According to r2SCAN meta-GGA, CoZnTe2 (No. 115) (+3% biaxial strain in the (001) plane, other dimensions held) has a largest on-site spin moment of 2.184 Bohr magnetons.
According to PW91, AlGaB2N4 (No. 38) (+2% uniaxial strain along [001]) has a m_h* (harmonic average over directions) of 0.636 mₑ.
At the DFT (PBE) level, LiPt (No. 187) shows a cell volume per atom of 13.9 Å3/atom. Experimentally, LiPt (P-6m2) has a volume of 13.62 Å³/atom (diffraction).
At the vdW-DF level, Cu3BrI2 (No. 8) (Imm2 order) shows a cell volume per atom of 28.3 Å3/atom.